Compound; Symmetry; System; Theory; Result; experiment
BeZnCd2SeTe3; #38; -; r2SCAN; ΔEf -0.6 eV/atom; -
Ta2Au3; #129; -; r2SCAN; average volume per atom 17 A^3/atom; -
Sc2Ni2Si; Immm; -2.25% biaxial strain in the (001) plane, other dimensions held; SevenNet-l3i5 (machine-learned potential); "energy relative to the unstrained structure 18.46 meV/atom; average in-plane stress (tensile positive) -8.902 GPa"; -
Ca3MgCu2; P4/mmm; -1% biaxial strain in the (100) plane; HSE06; average volume per atom 26 A^3/atom; -
indium vanadate; #141; -; PBEsol; average volume per atom 12 A^3/atom; InVO4 (Cmcm): volume 13.53 Å³/atom (diffraction)
KZrPO5; #15; -; HSE06; calculated min. direct gap 5.634 eV; -
iridium pernitride; #14; uniaxially strained by -0.75% along [100]; PBEsol; average volume per atom 9 A^3/atom; -
ZrAg2Ga; #139; -; OFR2; ΔEf -0.1 eV/atom; -